## Al₃As₂Ga₃P₄ (space group P3m1)
LDA results
formation energy from the elements: -0.46 eV/atom

## CdS₃Zn₂ (space group Cmc2₁)
PBEsol results
formation energy from the elements: -0.75 eV/atom

## O₈PbSi₂Sn (space group C2/m)
r2SCAN results
formation energy from the elements: -1.96 eV/atom

## Ag₄TiY (space group Cmmm)
PET-OMat-S (machine-learned potential) results
formation energy from the elements: -0.11 eV/atom

## Al₃PtTa₂ (space group P3m1)
r2SCAN+SOC results
formation energy from the elements: -0.26 eV/atom

## Ag2HgSbTe4 (space group I-42m)
r2SCAN results
formation energy from the elements: -0.06 eV/atom

## NbPt (space group Amm2)
AM05 results
remark: doubtful: it includes the strain energy of another functional's geometry
formation energy from the elements: -0.47 eV/atom

## MgLiVO4 (space group Cmcm)
PBEsol results
formation energy from the elements: -2.57 eV/atom

## yttrium orthotantalate (space group C2/m)
r2SCAN results
formation energy from the elements: -3.47 eV/atom
experiment: YTaO4 (M' monoclinic, P2/c): formation enthalpy = -2067 kJ/mol (powder, 298 K, oxide melt solution calorimetry with literature oxide enthalpies)

## Ca₂SSe₂Sn (space group Imm2)
rSCAN results
formation energy from the elements: -1.68 eV/atom

## Ba2SrSeO6 (space group Fm-3m)
HSE06 results
formation energy from the elements: -2.18 eV/atom

## F₆HgKNa (space group P312)
r2SCAN+SOC results
formation energy from the elements: -1.90 eV/atom